At the r2SCAN level, orthorhombic Cs2AlH2(BH4) (Cmcm) (spin-unpolarized) shows an average volume per atom of 19.8 Å^3/atom.

According to r²SCAN+rVV10, Na2S (P63/mmc) has an average volume per atom of 19.8 Å^3/atom. In experiments on Na2S (Fm-3m), the volume is 23.39 Å³/atom (diffraction).

At the r2SCAN level, monoclinic Tl2CrTiCl6 (C2/m) shows an average volume per atom of 26.2 Å^3/atom.

According to r²SCAN+rVV10, orthorhombic Ba2YAlSe5 (Cmc2_1) has an average volume per atom of 29.1 Å^3/atom.

According to PBE, hexagonal MnPtAl (P6_3/mmc) has an average volume per atom of 14.8 Å^3/atom.

According to r²SCAN+rVV10, monoclinic BiNi3O6 (C2/m) has an average volume per atom of 11.7 Å^3/atom.

According to r²SCAN+rVV10, Sr2YRuO6 (P21/c) has an average volume per atom of 13.6 Å^3/atom.

At the r2SCAN level, hexagonal Re3Ni3B2P (P-62m) shows an average volume per atom of 10.6 Å^3/atom.